Calculated properties

Within PBEsol, ZrCo₅ (F4̄3m) (uniaxially strained by -2.4% along [111]) is found to have a mean atomic volume of 12 Å³/atom.
Ge₂PN₃ (P2₁) was studied in r2SCAN, where its mean atomic volume equals 12 Å³/atom.
HgPb₃S₃Se (Pmmm) was studied in PET-MAD-S 1.6 (machine-learned potential), where its mean atomic volume equals 26 Å³/atom.
Within r2SCAN, MgZrCo2 (Fm-3m) is found to have a mean atomic volume of 14 Å³/atom.
Within WC, Cd₂Be₂SSe₃ (P3m1) is found to have a mean atomic volume of 21 Å³/atom.
Within r2SCAN, Ti3InN (Pm-3m) (-1% biaxial strain in the (001) plane) is found to have a mean atomic volume of 15 Å³/atom.
Cu₄SrCS (P6̄m2) was studied in PET-MAD-S 1.6 (machine-learned potential), where its mean atomic volume equals 17 Å³/atom.
Within PET-OMat-S (machine-learned potential), Li₂ThBi₂ (P3̄m1) is found to have a mean atomic volume of 29 Å³/atom.
CrFeB₂ (Cmcm) was studied in PBEsol, where its mean atomic volume equals 8 Å³/atom.
Sr2HfPtO6 (Fm-3m) (at 5 GPa) was studied in PBEsol, where its mean atomic volume equals 13 Å³/atom.
CaB₂O₃F₂ (P31m) was studied in HSE06, where its mean atomic volume equals 9 Å³/atom.
Lu₃CuGeS₇ (P6₃) (at p = 2.5 GPa) was studied in MACE-MPA-0+D3(BJ) (machine-learned potential), where its mean atomic volume equals 18 Å³/atom.
RhIrNi2Al4 (Pmm2) was studied in MACE-MPA-0 (machine-learned potential), where its mean atomic volume equals 13 Å³/atom.
Within rev-vdW-DF2, NbW₃S₇Se (P3m1) (-1.5% (0001) biaxial strain) is found to have a mean atomic volume of 18 Å³/atom.
Be₂Si₂SbAs₃ (C2) was studied in r2SCAN, where its mean atomic volume equals 20 Å³/atom.
AgAlO2 (P63/mmc) was studied in PBEsol+D3, where its mean atomic volume equals 11 Å³/atom. When it is measured, the volume is 11.09 Å³/atom (diffraction).
BiInCl6 (R-3) was studied in BEEF-vdW, where its mean atomic volume equals 29 Å³/atom.
IrPtNi₂Al₄ (R3̄m) was studied in LDA, where its mean atomic volume equals 13 Å³/atom.
Within HSE06, Li4SnSiS6 (P1) (+4.5% uniaxial strain along [100]) is found to have a mean atomic volume of 21 Å³/atom.
Within MEAM (force field), CoCu₁₁ (C2/m) is found to have a mean atomic volume of 12 Å³/atom.
Within r2SCAN, PbCd₂ZnSe₄ (P1) (P1 ordered phase, 54% dissimilar pairs) is found to have a mean atomic volume of 28 Å³/atom.
AgSeO₂F (P2₁/m) was studied in r2SCAN, where its mean atomic volume equals 16 Å³/atom.
Within PET-MAD-S 1.6 (machine-learned potential), KNi₂Sb₂P₂ (Immm) is found to have a mean atomic volume of 22 Å³/atom.
Within SevenNet-0 (machine-learned potential), PtCo₅Ni₄ (P3m1) is found to have a mean atomic volume of 12 Å³/atom.